Computed values

| Crystal | Space group | System | lab value | Theory | Remark | Result |
|---|---|---|---|---|---|---|
| rubidium titanyl phosphate | Pna2_1 | - | - | revTPSS | - | isotropic shear modulus 52.4 GPa; isotropic Young's modulus 130 GPa; isotropic Poisson's ratio 0.239; elastic constant C11 154 GPa; elastic constant C12 40.1 GPa; elastic constant C13 45.9 GPa |
| chalcopyrite ZnSiP2 | I-42d | - | - | HSEsol | - | isotropic shear modulus 59.4 GPa; isotropic Young's modulus 148 GPa; isotropic Poisson's ratio 0.248; elastic constant C11 153 GPa; elastic constant C12 66.8 GPa; elastic constant C13 72.4 GPa |
| rock-salt europium sulfide | - | - | C11 130 GPa (ultrasonic velocity), C12 11 GPa (cubic, 77 K) | PBE+D3 | - | isotropic shear modulus 42.8 GPa; isotropic Young's modulus 103 GPa; isotropic Poisson's ratio 0.201; elastic constant C11 158 GPa; elastic constant C12 6.8 GPa; elastic constant C13 6.8 GPa |
| CdLi2GeS4 | Pmn2_1 | - | - | vdW-DF2 | - | formation energy -1.0 eV per atom |
| zirconium nickel tin half-Heusler | - | - | shear modulus 75.1 GPa (half-Heusler, isotropic polycrystal, printed as c44, RUS), Young's modulus 241.1 GPa (half-Heusler, polycrystal, nanoindentation), Poisson's ratio 0.249 (half-Heusler, polycrystal, RUS) | PBE0 | - | isotropic shear modulus 84.0 GPa; isotropic Young's modulus 209 GPa; isotropic Poisson's ratio 0.243; elastic constant C11 262 GPa; elastic constant C12 72.2 GPa; elastic constant C13 72.2 GPa |
| alpha-MoSi2 | I4/mmm | - | C33 514.5 GPa, C44 207 GPa (C11b, single crystal, 0 K values), C66 193.6 GPa | LAK | - | elastic constant C33 535 GPa; elastic constant C44 207 GPa; elastic constant C66 197 GPa |
| tin niobate | C2/c | - | volume 12.87 Å³/atom (diffraction) | MS2 | - | volume 13 Å³ per atom |
| MnP-type nickel monosilicide | Pnma | - | volume 12.10 Å³/atom (diffraction) | r2SCAN+rVV10 | - | volume 12 Å³ per atom |
| NiSO4·H2O | C2/c | - | - | revTPSS | - | computed least direct gap 2.17 eV |
| vacancy-ordered double perovskite Rb2SnBr6 | Fm-3m | - | - | r2SCAN+rVV10 | - | volume 33 Å³ per atom |
| CsCl-type PdLu | - | - | - | r2SCAN0 | - | magnetic moment 0.0 μB per atom |
| SrHI3O9 | P2_1/c | - | - | RPBE | it relaxed far from the starting structure | formation energy -0.7 eV per atom |
| K3NaSn3Se8 | P4/nbm | - | - | PBE+D3 | - | volume 30 Å³ per atom |
| strontium selenate | P2_1/c | - | b = 7.34 Å (single crystal, single-crystal X-ray diffraction, on the paper's own axes) | PBE+D3 | - | lattice constant a 6.900 Å; lattice constant b 7.386 Å; lattice constant c 8.692 Å; cell angle β 126.98 degrees |
| AlB2-type manganese diboride | P6/mmm | - | volume 7.93 Å³/atom (diffraction) | PBE0 | - | volume 8 Å³ per atom |
| Pb2V2O5(SeO3)2 | P-1 | - | - | LAK | - | formation energy -1.8 eV per atom |
| smithsonite (ZnCO3) | R-3c | - | volume 9.39 Å³/atom (diffraction) | LAK | - | volume 10 Å³ per atom |
| orthorhombic lanthanum rhodate | - | - | a = 3.94 Å (perovskite type, on the paper's own axes) | DFT (PBE) | - | lattice constant a 5.848 Å; lattice constant b 7.928 Å |
| NaCeP2Se6 | P21/c | - | volume 25.52 Å³/atom (293 K, diffraction) | DFT (PBEsol) | - | volume 25 Å³ per atom |
| AlN | F-43m | - | AlN (P63mc): volume 10.43 Å³/atom (diffraction) | r2SCAN+D3 | - | volume 10 Å³ per atom |
| Na2Zn3Se4O12 | C2/c | structure relaxed at the r²SCAN level | - | r2SCAN0 | - | computed least direct gap 6.24 eV |
| calcite-type nickel carbonate | - | at the r2SCAN+U geometry | formation enthalpy -696.2 kJ/mol (hexagonal, 298 K) | RPA | from ferromagnetic fcc Ni and O₂ molecules | formation energy -1.4 eV per atom |
| InNbO4 | P2/c | - | - | DFT (PBE) | - | formation energy -2.2 eV per atom |
| calcium metavanadate | C2/m | - | a = 10.063, b = 3.674, c = 7.04 Å (powder, synchrotron X-ray diffraction, on the paper's own axes) | vdW-DF3-opt2 | - | lattice constant a 9.911 Å; lattice constant b 3.637 Å; lattice constant c 7.132 Å; cell angle β 104.56 degrees |
| zinc-blende copper(I) chloride | - | - | zone-centre LO phonon 210 cm⁻¹ (from spacing of broad-band emission structure, low temperature, luminescence phonon structure) | DFT (PBEsol) | - | highest phonon at Γ with LO-TO splitting 200 cm⁻¹; LO phonon at Γ 200 cm⁻¹ |
| GdVO4 | I41/amd | - | - | AM05 | - | spin moment of Gd 6.82 μB |
| galenobismutite (Bi2PbS4) | - | - | bulk modulus 43.9 GPa (galenobismutite, single crystal, single-crystal X-ray diffraction) | r2SCAN0 | it relaxed far from the starting structure | bulk modulus 29 GPa |
| TaNi3 | P21/m | - | a = 4.532, b = 5.125, c = 8.632 Å (quoted cell, on the paper's own axes) | r2SCAN+rVV10 | - | lattice constant a 4.485 Å; lattice constant b 5.057 Å; lattice constant c 8.535 Å; cell angle β 100.86 degrees |
| matlockite-type bismuth oxybromide | - | after r2SCAN+rVV10 structural relaxation | smallest direct gap 3.0 eV (293 K, optical absorption) | G0W0@PBE | - | computed least direct gap 3.73 eV |
| BaCuTeF | P4/nmm | - | - | r2SCANh | - | formation energy -2.2 eV per atom |
| KTaO3 | Pm-3m | - | - | B3LYP | the highest of several | LO phonon at Γ 785 cm⁻¹ |
| K2Mn(SO4)2·2H2O | P-1 | - | volume 11.94 Å³/atom (diffraction) | hybrid DFT (HSE06) | - | volume 12 Å³ per atom |